Q: What does r2SCAN give for W (I4/mmm, #139)?
A: The density of states within about 0.4 eV of the Fermi energy is 0.653 states/eV per atom.

Task: estimate the HSE06 result for LuAuAg (I4mm).
Answer: Debye temperature from elastic constants 220.6 K

Q: What does r²SCAN0+SOC give for ordered TlO3Br0.5Cl0.5 (R3m, #160) (remark: doubtful: it relaxed to a cell whose proportions differ from the given one's by over 8%)?
A: The computed energy band gap is 6.36 eV.

Q: What does MACE-MPA-0 (machine-learned potential) give for BaSrCrSnO6 (F-43m, #216)?
A: The volume per atom is 13.2 Å3/atom.

Task: estimate the EAM (force field) result for FePt2Ni (P4/mmm) (+1% uniaxial strain along [100]).
Answer: volume per atom 12.7 Å3/atom

Task: estimate the PBEsol result for NbOF2 (P4/mmm, #123).
Answer: volume per atom 15.8 Å3/atom

Q: What does PBEsol+DMFT give for PtNiAl2 (P4/mmm, #123)?
A: The long-time d-shell moment in the paramagnet (maximum over sites) is 0.043 μ_B, the max. instantaneous d moment is 0.930 μ_B and the ratio of the quasiparticle effective mass to the band mass is 1.079.

Task: estimate the PET-OMat-S+D3(BJ) (machine-learned potential) result for GeH3Cl (Cmc2_1, #36) (+1% isotropic strain within the (001) plane).
Answer: volume per atom 16.1 Å3/atom

Q: What does r2SCAN give for InAl7As7P (Cm) (at 4 GPa)?
A: The computed energy band gap is 1.58 eV.

Task: estimate the HSE06 result for Al6BAs7 (R3m, #160) (+2.25% biaxial strain in (0001), no Poisson relaxation).
Answer: computed smallest valence-to-conduction band gap at the same k-point 0.941 eV, elastic strain energy 12.74 meV/atom and average in-plane normal stress (+ tensile, − compressive) 3.963 GPa

Task: estimate the HSE06 result for CoSnO3 (R-3, #148) (-3% strain applied along the [0001] axis).
Answer: a 5.330 angstrom, cell parameter along the c axis 13.67 angstrom, calculated density 6.687 g/cm^3, average nearest-neighbor distance 2.032 angstrom, shortest Co–X distance (X in the first shell) 2.051 angstrom and longest center-to-vertex distance in the Co coordination polyhedron 2.225 angstrom

Q: What does MACE-MPA-0+D3(BJ) (machine-learned potential) give for Cs3MnO4 (I-42m, #121) (remark: without LO-TO splitting)?
A: The highest Γ-point phonon frequency is 777 1/cm.

Task: estimate the TASK result for LuCr2AlO6 (R3, #146) (remark: doubtful).
Answer: m_h* (harmonic average over directions) 4.818 m0

Q: What does r²SCAN+D4 give for Mg6SeS2Te3 (P31m, #157) (remark: doubtful)?
A: The m_h* (harmonic average over directions) is 0.513 m0.

Q: What does PBEsol give for Au3Cu3Ga2 (Pmmm)?
A: The Debye temperature from elastic constants is 186.8 K.

Q: What does r2SCAN give for Co5Ni3 (Cmmm, #65)?
A: The volume per atom is 10.6 Å3/atom.

Task: estimate the SevenNet-0 (machine-learned potential) result for ordered CdS0.8Te0.2 (I-4, #82).
Answer: K_0 45 GPa

Task: estimate the SevenNet-l3i5 (machine-learned potential) result for FeNiF6 (R-3, #148).
Answer: lowest ω_opt(Γ) (< 0 if imaginary) 105.6 1/cm

Task: estimate the r2SCAN result for W2Ti3Hf2N7 (R3m).
Answer: ΔH_f -1.32 eV atom⁻¹

Q: What does optPBE-vdW give for tetragonal double perovskite Sr2FeNbO6 (remark: not the ground state)?
A: The max. atomic spin moment m_s is 2.295 μ_B.

Task: estimate the r2SCAN result for Cs2CaMgAg2S4 (C222, #21).
Answer: ΔH_f -1.29 eV atom⁻¹

Task: estimate the PBEsol result for Hf3Pt (Cmcm, #63).
Answer: Debye temperature from elastic constants 180.6 K

Task: estimate the HSE06 result for BaSeP2O8 (C2/m, #12) (-4.5% biaxial strain in (001), no Poisson relaxation).
Answer: computed energy band gap 4.21 eV

Task: estimate the r²SCAN-L result for Tl2Sc2Bi2S (I4/mmm) (remark: doubtful: it includes the strain energy of another functional's geometry).
Answer: ΔH_f -0.74 eV atom⁻¹

Q: What does LDA give for ScLaAl2O6 (P-3m1, #164)?
A: The m_h* (harmonic average over directions) is 1.654 m0.

Q: What does SevenNet-0+D3(BJ) (machine-learned potential) give for In6AlSb7 (R3, #146)?
A: The lowest ω_opt(Γ) (< 0 if imaginary) is 41.21 1/cm.

Task: estimate the AM05 result for WPt2Co (Cmcm, #63).
Answer: net spin moment 0.10 μB per atom

Q: What does HSE06 give for ZrTi3B2 (P-1)?
A: The computed energy band gap is 0.00 eV.

Task: estimate the PBEsol result for Ag3VF7 (Cm, #8).
Answer: ΔH_f -1.76 eV atom⁻¹

Task: estimate the r2SCAN result for ordered Ba0.5Ca0.5TiO3 (Pmm2, #25) (+2.4% biaxial strain in (100), no Poisson relaxation).
Answer: computed energy band gap 2.82 eV

Task: estimate the HSE06+D3(BJ) result for A7 P (uniaxially strained by +1% along [1-100], zero transverse strain).
Answer: computed energy band gap 0.00 eV
Experimentally, unstrained P (black phosphorus (orthorhombic), Cmce) has a band gap of 0.33 eV (4.4 K, scanning tunneling spectroscopy).

Q: What does PET-OMat-S (machine-learned potential) give for Pd2B (Pnnm, #58) (uniaxially strained by -2.4% along [010], zero transverse strain)?
A: The elastic strain energy is 5.344 meV/atom and the uniaxial stress (tension positive) is -5.597 GPa.